{"formula": "MgTe", "sg": "R3m", "xc": "DFT (PBEsol)", "volume [A^3/atom]": 33.4, "observed": "MgTe (P63mc): volume = 33.00 Å³/atom (diffraction)"}
{"formula": "MgZnGe2O6", "sg": "R3", "xc": "rigid-ion Morse (force field)", "volume [A^3/atom]": 9.8}
{"formula": "Mg2ScPd2", "sg": "C2/m", "xc": "r2SCAN meta-GGA", "volume [A^3/atom]": 17.6}
{"formula": "ZnInGaSnN4", "sg": "Pm", "xc": "PET-OMat-S (machine-learned potential)", "volume [A^3/atom]": 13.9}